First-principles data

Crystal & Symmetry & System & Method & Remark & Result & experiment \\
\hline
GaAlNP & Pmc21 & -1.5% biaxial strain in the (001) plane & PBEsol & - & maximum first-shell bond length around aluminum 1.897 angstrom; strain along the (001) plane normal 0.750 % & - \\
C5 Nb1 Ta3 Ti1 & Imm2 & +1.5% strain along the [001] axis, no transverse cell relaxation & PBE & - & calculated E$_g$ 0.0 eV & - \\
Ni & I4/mmm & - & AM05 & - & mean atomic volume 10 Å³/atom & Ni (Fm-3m): volume 10.94 Å³/atom (293 K, diffraction) \\
LaInO3 & R-3c & +1% uniaxial strain along [0001] & PBE & - & calculated smallest direct gap 2.698 eV & - \\
Ge1 Mg1 O2 & Amm2 & at a pressure of 10 GPa & PBEsol & - & maximum first-shell bond length around germanium 2.129 angstrom; volume change -8.810 % & - \\
Mo1 Se8 W3 & Imm2 & - & rVV10 & - & maximum first-shell bond length around tungsten 2.574 angstrom & - \\
F12 Fe3 Mg1 Na4 & Im$\bar{3}$m & - & r2SCAN & - & magnetic moment 0.6 μ_B/atom & - \\
Al1 Ga1 O3 & Cm & biaxially strained by -1.5% in the (001) plane & HSE06@PBE & - & calculated E$_g$ 5.2 eV & Al1 Ga1 O3 (alloy, R-3c): band gap 6.45 eV (film, XPS energy-loss onset) \\
Se1 Zn1 & - & - & PET-OMat-S (machine-learned potential) & - & bulk modulus B$_0$ 56 GPa & bulk modulus 59 GPa (polycrystal, 298 K) \\
Ge1 O8 Si1 W2 & Cmm2 & - & SevenNet-l3i5 (machine-learned potential) & - & bulk modulus B$_0$ 227 GPa & - \\
Cs & Fm$\bar{3}$m & - & rSCAN & doubtful: it includes the strain energy of another functional's geometry & energy relative to bcc 0.36 meV per atom & - \\
Ba1 Ca1 Nb2 O6 & P4/mmm & shear strain of +5.4% between the [001] and [110] directions & r2SCAN+D3(BJ)-ATM & - & average DOS within approximately ±0.2 eV of the Fermi level 0.243 states/eV per atom; strain energy per atom 7.564 meV per atom; tangential stress 3.429 GPa & - \\
Co1 Ge1 Ni1 Si1 & Pmc2$_1$ & -0.75% [010] uniaxial strain & PET-OMat-S (machine-learned potential) & - & mean atomic volume 13 Å³/atom & - \\
L12-ordered NiPd$_3$ & - & - & EAM (force field) & - & min. optical phonon freq. at Γ (imag. as negative) 135.4 cm^-1 & - \\
Ga3 In1 O6 & Cm & - & HSE06 & - & calculated smallest direct gap 3.614 eV & In0.5Ga1.5O3 (alloy, monoclinic beta-Ga2O3 type (dominant), C2/m): band gap 4.55 eV (film) \\
Cd1 O2 Pb1 & P4mm & - & rev-vdW-DF2 & - & mean atomic volume 18 Å³/atom & - \\
Hf3 O8 Ti1 & Immm & (001)-plane biaxial strain: +2.25%, cell clamped out of plane & PBEsol & - & calculated E$_g$ 2.4 eV & - \\
Bi1 Ga4 P3 & P$\bar{4}$m2 & - & revPBE & doubtful: it includes the strain energy of another functional's geometry & heat of formation -0.2 eV per atom & - \\
VMoSe2Te2 & - & sheet & PBE & doubtful & vacuum work function 4.7 eV & - \\
YAgOSe & R3m & on the lattice of YAgOTe & PBEsol & doubtful & average DOS within approximately ±0.2 eV of the Fermi level 0.020 states/eV per atom & - \\
Ag3 Cu1 S2 & Ibam & - & LDA & - & calculated smallest direct gap 1.385 eV & Ag3 Cu1 S2 (tetragonal, I41/amd): band gap 1.05 eV (298 K, direct, approximate value) \\
VSnSe4 & - & sheet & vdW-DF-cx & doubtful & magnetic moment 0.1 μ_B/atom & - \\
Co2 Cu1 & P$\bar{3}$m1 & - & PBEsol & - & volumetric mass density 9.379 g/cm^3; mean distance to the closest neighbouring atom 2.411 angstrom; length of lattice vector a 2.465 angstrom; unit-cell parameter c 6.105 angstrom; Cu-site bond length averaged over the 12 nearest neighbours 2.499 angstrom & - \\
Hg1 Mn1 S2 & Cm & - & PBEsol & - & Hg-site bond length averaged over the 4 nearest neighbours 2.529 angstrom & - \\
Mo2 Se1 Te3 & P3m1 & biaxially strained by +1.5% in the (0001) plane & rev-vdW-DF2 & doubtful & strain energy per atom 5.152 meV per atom & - \\
β-K$_2$Hg$_3$Ge$_2$S$_8$ & - & - & rev-vdW-DF2 & - & CBM effective mass 0.37 m_e & - \\
Ge1 O4 Sn1 & Cmmm & shear strain of +0.75% between the [010] and [001] directions & PBEsol & - & calculated smallest direct gap 0.304 eV & - \\
In2GaSb3 & I-4m2 & - & PBE+D3(BJ) & - & min. optical phonon freq. at Γ (imag. as negative) 14.60 cm^-1 & - \\
Ga2 Pt1 Zr6 & P$\bar{6}$2m & - & SevenNet-0 (machine-learned potential) & - & min. optical phonon freq. at Γ (imag. as negative) 48.04 cm^-1 & - \\
cubic Cs$_3$AlF$_6$ & Fm$\bar{3}$m & +1% [111] uniaxial strain & PBEsol & - & mean atomic volume 20 Å³/atom & unstrained Cs3AlF6 (Fm-3m): volume 20.26 Å³/atom (diffraction) \\
Al1 Cu1 & P4/mmm & -2.25% [110] uniaxial strain & r2SCAN & doubtful: it relaxed to a cell whose proportions differ from the given one's by over 8% & mean atomic volume 13 Å³/atom & unstrained Al1 Cu1 (C2/m): volume 14.03 Å³/atom (diffraction) \\
B1 Eu2 I1 N2 & P2$_1$/m & - & PBE+U & - & length of lattice vector a 10.39 angstrom; unit-cell parameter b 4.178 angstrom; unit-cell parameter c 13.32 angstrom; ∠(a, c) of the conventional cell 91.70 ° & a = 10.255, b = 4.159, c = 13.123 Å (X-ray diffraction, on the paper's own axes) \\